First-principles data

crystal, symmetry, case, method, remark, result, expt.
CuAl2-type Fe2B, -, -, BLYP, doubtful: it includes the strain energy of another functional's geometry, formation energy -0.15 eV/atom, formation enthalpy -71.13 kJ/mol (298 K)
MgO, "Fm-3m, no. 225", -, revPBE, -, volume 9.8 Å³/atom, "volume 9.35 Å³/atom (300 K, diffraction)"
WP(1 1 0), "I4_1md, no. 109", 3.4 Å thin film, PBE, -, density of states within about 0.2 eV of the Fermi level 1.047 states/eV per atom, -
Ir2SbAsS2, "P2_1, no. 4", -, PBE, -, calculated smallest direct gap 1.599 eV, -
ordered AlSe0.5S0.5, "R3m, no. 160", "nanosheet, thickness 1 layer", LDA, -, calculated smallest direct gap 2.651 eV, -
Sn2Si4CGe5, P1, "neutral Sn interstitial, 24-atom cell, from the pure elements", PET-OMAD-S (machine-learned potential), -, formation energy 2.50 eV, -
In2PN, "P-4m2, no. 115", -, RPBE, -, calculated band gap 0.00 eV, -
ordered W0.5Mo0.5Se2, "Pmma, no. 51", "nanosheet, thickness 1 layer", rVV10, -, formation energy -0.43 eV/atom, -
Co3NiSi8, "Cmmm, no. 65", "neutral Ni antisite on the Co site (Ni_Co) (site 1 of 2), supercell size: 24 atoms", RPBE, -, density of states within about 0.4 eV of the Fermi level 0.217 states/eV per atom, -
GeSiO4, P21/c, -, rigid-ion Morse (force field), -, shear modulus (Hill average) 152.8 GPa; Young's modulus (Hill average) 390.1 GPa, -
SnSi2, Cm, -, LDA, doubtful: it includes the strain energy of another functional's geometry, formation energy 0.12 eV/atom, -
ordered Mg0.2Cd0.8S0.2Te0.8(0 1 0), "Cm, no. 8", 4.6 Å thin film, PBE, -, electron affinity 3.50 eV, -
Ga3AsSb2(11-20), "P3m1, no. 156", 8.5 Å thin film, PBEsol, -, mean distance to the nearest neighbour 2.546 Å; distance between the film's outermost nuclei 7.150 Å; shortest distance between two atoms 2.440 Å, -
rock-salt NaBr, Fm-3m, -, PBE, -, calculated widest gap near the Fermi level 4.058 eV; calculated gap between filled and empty levels 4.058 eV, band gap 7.5 eV (NaCl structure)
WMoGeSi3, P4mm, "neutral W-on-Si antisite (next to 4 Ge, 4 Mo, 1 Si and 1 W), 24-atom cell", LDA, -, density of states within about 0.4 eV of the Fermi level 0.318 states/eV per atom, -
anti-NiAs-type NbN(10-10), -, 10.2 Å thin film, PBEsol, -, density of states within about 0.2 eV of the Fermi level 0.525 states/eV per atom, -